WMoRu6 (space group P-6m2), +3% biaxial strain in the (0001) plane, other dimensions held by PBEsol → mean nearest-neighbor separation 2.695 angstrom, shortest W–neighbor distance in the first coordination shell 2.697 angstrom, longest W bond length in the first coordination shell 2.801 angstrom
orthorhombic LaFeIn2 (space group Cmmm) by MACE-MPA-0 (machine-learned potential) → softest optical mode frequency at q = 0 (negative if unstable) 33.24 cm-1
CdZnSSe (space group Pmm2), +0.75% biaxial strain in the (100) plane by HSE06@PBE → calculated direct gap Eg,dir 1.849 eV [observed: Cd0.5Zn0.5S0.5Se0.5 (wurtzite, P63mc): band gap = 2.43 eV (film, 300 K, optical transmission)]
orthorhombic W2RuFe3 (space group Ama2), +0.5% equibiaxial strain in (010) by MACE-MPA-0 (machine-learned potential) → ΔE vs. the undeformed cell 0.796 meV atom⁻¹, mean in-plane stress (negative in compression) 1.952 GPa